Simulation summary

| formula | symmetry | system | functional | remark | result | measured |
|---|---|---|---|---|---|---|
| V | Im-3m | +1.5% uniaxial strain along [111] | BLYP | - | volume per atom 13.9 Å3/atom | unstrained V (Im-3m): volume 13.86 Å³/atom (diffraction) |
| SrS2 | Immm | on the lattice of BaS2 | GGA-PBEsol | doubtful: two programs disagree under PBEsol | wavenumber of the lowest-lying optical phonon at the Brillouin zone centre (negative if imaginary) 61.42 cm^-1 | - |
| YCu2Si2 | I4/mmm, No. 139 | - | GGA-PBEsol | without LO-TO splitting | ω_max(Γ) 457 cm^-1 | - |
| ZnO2 | Pa-3 | +1% biaxial strain in the (110) plane, other dimensions held | GGA-PBEsol | - | static dielectric constant 11.1 | - |